Computed values

Hf3W3Zr2C4 (space group P3m1) was studied in GGA-PBEsol, where its theoretical bandgap equals 0.00 eV.

Ta2VN3 (space group P3) (on the lattice of Ta2NbN3) was studied in r²SCAN, where its near-Fermi-level density of states (DOS, window half-width ≈ 0.4 eV) equals 0.189 states/eV per atom.

CdSnO₃ (space group C2/m, no. 12) (under biaxial strain of -1% in the (010) plane) was studied in GGA-PBE, where its distance from Cd to its farthest first-shell neighbor equals 2.239 angstrom and its εzz (z normal to the (010) plane) equals 0.657 %.

HfSi₂ (space group I4/mmm, no. 139) was studied in GGA-PBEsol, where its E_f equals -0.43 eV atom⁻¹.

Within GGA-PBE, rock salt ZrN (space group Fm3̄m, no. 225) is found to have an E_f of -1.83 eV atom⁻¹. Measurements on it find a formation enthalpy of -365.5 kJ/mol (B1).

Within PET-OMAD-S (machine-learned potential), EuGe2-type CaSi₂ (space group P3̄m1, no. 164) is found to have an E_f of -0.41 eV atom⁻¹. In experiments on CaSi2 (R-3m), the formation enthalpy is -113 kJ/mol (give or take 0.017, at 298 K, from vapour pressures by Knudsen effusion).

galena (PbS) (space group Fm-3m) was studied in optB88-vdW, where its isotropic shear modulus μ (Hill approximation) equals 30.73 GPa, its Young's modulus (Voigt–Reuss–Hill average) equals 78.11 GPa, its elastic constant C11 equals 138.5 GPa, its elastic constant C12 equals 16.00 GPa and its elastic constant C44 equals 18.60 GPa. Experimentally, PbS (Fm-3m) has a shear modulus of 31.9 GPa (galena, 298 K, isotropic average), a Young's modulus of 70.4 GPa (ultrasonic pulse echo), a C11 of 127 GPa (rock salt, 300 K), a C12 of 29.8 GPa (300 K) and a C44 of 24.8 GPa (cubic).

Rb2MnTe2 (space group Ibam) was studied in GGA-PBE, where its largest on-site spin moment equals 4.683 Bohr magnetons.

half-Heusler CaAuBi was studied in PET-MAD-S 1.6 (machine-learned potential), where its V/N equals 27.7 Å³/atom. Experimentally, it has a volume of 26.80 Å³/atom (diffraction).

Within r²SCAN, FeB-type TiSi (space group Pnma) (-1% uniaxial strain along [001]) is found to have a V/N of 14.7 Å³/atom.

Cd2SeTe (space group P4/nmm) (started as P4/nmm) was studied in MACE-MPA-0 (machine-learned potential) (remark: doubtful: it includes the strain energy of another functional's geometry), where its E_f equals -0.38 eV atom⁻¹.

Within PBE+U, Ba₃FeTa₂O₉ (space group C2/m, no. 12) is found to have a total magnetic moment per atom of 0.27 μB/atom.

Within GGA-PBE, TaNbCo₄ (space group F4̄3m, no. 216) is found to have an E_f of -0.19 eV atom⁻¹.

Within DFT-LDA, cubic LaAlO3 (space group Pm-3m) (-0.8% biaxial strain in the (001) plane) (remark: doubtful) is found to have a harmonic mean of the directional hole effective masses of 0.885 m_0.

ZrSiO4 (space group P4/nbm) (+3% shear strain between [100] and [001]) was studied in r²SCAN (remark: doubtful), where its conduction-band effective mass equals 2.07 m_0.

Within PET-MAD-S 1.6 (machine-learned potential), GeSi₃ (space group R3m, no. 160) (under biaxial strain of +4.5% in the (0001) plane) is found to have a V/N of 22.2 Å³/atom.